DFT results

Compound  Space group  Case  experiment  Theory  Remark  VBM depth below vacuum [eV]
Rh2O3  R-3c  (0001) surface, 7.0 Å film  -  RPBE  -  4.76
LiAlBr4 (lithium tetrabromoaluminate)  #65  (100)-oriented surface, film 16.8 angstroms in thickness  -  GGA-PBEsol  -  6.17
ThSiO4 (thorium silicate)  #141  (110)-oriented surface, film 10.1 angstroms in thickness  -  r2SCAN+D3(BJ)-ATM  -  7.27
Hf2Zr2S5Se3  -  ultrathin sheet  -  r²SCAN  -  6.16
InN  F-43m  (110) surface, 5.3 Å film  -  HSE  -  5.80
tetragonal platinum(II) sulfide (101) surface  -  film 9.0 angstroms in thickness  -  GGA-PBEsol  -  5.43
monoclinic zinc tungstate (001) surface  -  film 4.9 angstroms in thickness  -  GGA-PBEsol  -  7.87
ZrS2 (zirconium disulfide)  #29  (100)-oriented surface, film 12.8 angstroms in thickness  ZrS2 (P-3m1): ionisation energy 6.9 eV (single crystal, (001) face, photoemission threshold)  r2SCAN+rVV10  -  4.46
MgSn3O4  #25  ultrathin sheet, layer number N = 1  -  HSE06@PBE  doubtful  6.03
Al2SeS  -  sheet  -  r²SCAN  -  6.20
zinc-blende boron nitride (110) surface  -  film 6.4 angstroms in thickness  -  LAK  -  6.84
BAs (boron arsenide)  #187  ultrathin sheet, layer number N = 1  -  vdW-DF2  -  5.07
yellow thallium(I) iodide  -  ultrathin sheet, 4 ML  TlI (Cmcm): ionisation energy 5.6 eV (photoelectric emission)  GGA-PBE  -  4.93
LaTaO4  P2/c  (010) surface, 5.7 Å film  -  r²SCAN  -  7.09
ordered Mg0.75Zn0.25O (11-20) surface  #166  film 7.5 angstroms in thickness  -  HSEsol  -  5.50
LiCaAlF6 (lithium calcium aluminum fluoride)  #149  (11-20)-oriented surface, film 5.0 angstroms in thickness  -  PBE0@PBE  -  10.56
InSb3Se4Te2  -  ultrathin sheet  -  HSE  doubtful  5.65
Ga4AlSb5  Imm2  (100) surface, 8.7 Å film  -  revTPSS  -  4.62
ZnSe  -  (110) film, about 10 Å thick, with S for the outermost Se  -  HSE06@PBE  -  6.43
CdSb (cadmium antimonide)  #61  (001)-oriented surface, film 8.5 angstroms in thickness  -  HSE  -  4.94
rhombohedral LaAlO3  R-3c  (11-20) surface, 5.4 Å film  -  PBE+D3  -  5.76
halite (sodium chloride)  -  (110)-oriented surface, film 15.8 angstroms in thickness  NaCl (Fm-3m): ionisation energy 9 eV  GGA-PBEsol  -  6.25
TeI (tellurium monoiodide)  -  ultrathin sheet  -  HSE03  -  5.93
Pd3P2S8 (palladium thiophosphate)  #164  ultrathin sheet, layer number N = 1  -  DFT-LDA  -  6.23
InGaPAs  -  thin (11-20)-oriented layer, approximately 8 Å thick, indexed in the ordered unit cell, with N on the outermost As sites  -  GGA-PBEsol  -  5.23
zinc-blende AlP  F-43m  (110) surface, 9.7 Å film  -  HSE  -  6.25
InGaAl2P4 (010) surface  #8  film 6.0 angstroms in thickness  -  GGA-PBEsol  -  5.43
CdSbS2Br (010) surface  #12  film 5.9 angstroms in thickness  -  r2SCAN+D3(BJ)  -  5.99
MgCdZn2S4 (11-20) surface  #156  film 5.9 angstroms in thickness  -  GGA-PBEsol  -  6.12
SnTeSe  -  ultrathin sheet  -  GGA-PBEsol  doubtful  5.42
sphalerite-type cadmium telluride (110) surface  -  film 11.7 angstroms in thickness  ionisation energy 5.78 eV ((110) face)  HSE06@PBE  -  5.70
orthorhombic barium iodide (001) surface  -  film 21.1 angstroms in thickness  -  GGA-PBEsol  -  5.57